When GaAl3O6 (alloy, R-3c) is measured, the band gap is 7.88 eV (film, XPS energy-loss onset).
Task: estimate the DFT-HSE06 result for GaAl3O6 in R-3.
Answer: calculated least direct gap 6.94 eV

Q: What does r2SCAN, for the best-conducting or the mean polarisation give for ZrTi3N in Cmcm (remark: above a zero of ε1 at 1.29 eV that is too damped to count)?
A: The energy of the lowest plasmon for the best-conducting or the mean polarisation is 13.47 eV.

Task: estimate the a calculation of effective masses (r2SCAN on HSE06's structure, without spin-orbit coupling) result for ordered MgSn0.5Ge0.5P2 in I-4.
Answer: distance from the electrons' edge to the other spin's 0.00 eV, electrons' distance to the next band at their edge 0.32 eV, holes' least distance to the next band, among the states near their edge 0.05 eV, hole mass in the lightest direction 0.52 mₑ, hole mass in the heaviest direction 0.68 mₑ and distance from the holes' edge to the other spin's 0.00 eV

Task: estimate the DFT-r2SCAN result for ScRu2P2 in I4/mmm.
Answer: root-mean-square Fermi velocity 5.53 10⁵ m/s, plasma frequency along a 3.87 eV, plasma frequency along b 3.87 eV and plasma frequency along c 5.26 eV

Task: estimate the r2SCAN+D4 result for Y2GeCl2 in R-3m.
Answer: density 4.00 g/cm³ and energy above competing phases -44 meV/atom

Task: estimate the PBEsol, with HSE06's band energies result for BeGeP2 in I-42d.
Answer: acoustic phonons' share of the holes' resistance, to the nearest 5% 20 %, momentum relaxation time of holes 100 fs, hole mobility along c, where the crystal is tetragonal, trigonal or hexagonal 390 cm²/(V s), hole mobility from full matrix elements, along the best axis 440 cm²/(V s), size of the Seebeck coefficient with 10¹⁸ holes per cm³, by that model 420 μV/K and holes' density-of-states mass on HSE06's bands 0.62 mₑ

Measurements on CuGaS2 (I-42d) find a refractive index of 2.67 (chalcopyrite) and a size of the birefringence of 0.0057 (ne < no).
Task: estimate the HSEsol, of the electrons alone, at long wavelengths result for chalcopyrite copper gallium sulfide.
Answer: refractive index 2.544 and birefringence 0.005

Q: What does G0W0 from r2SCAN give for YZr4N4 in I4/m?
A: The lifetime of electrons at 2 eV by G0W0 is 7.6 fs, the inelastic mean free path of electrons at 2 eV by G0W0 is 3.29 nm, the inelastic mean free path of electrons at 5 eV by G0W0 is 0.6 nm, the lifetime of holes at 2 eV by G0W0 is 4.3 fs and the inelastic mean free path of holes at 2 eV by G0W0 is 1.6 nm.

Q: What does linear response in r2SCAN give for silver subfluoride (Ag2F) in P-3m1?
A: The electron-phonon coupling λ in r2SCAN, with any correction for spin-orbit coupling is 0.30.

Q: What does DFT-r2SCAN give for BaTi(PO4)2 in C2/c?
A: The energy of formation is -2.97 eV per atom.

Q: What does QSGW with the vertex give for ordered Mg0.5Cd0.5SiP2 in I-4?
A: The band gap by QSGW with the vertex is 2.39 eV and the least direct gap by QSGW with the vertex is 2.39 eV.

Q: What does DFT-r2SCAN give for La3Pd4Ge4 in Immm?
A: The volume is 21.4 Å³ per atom.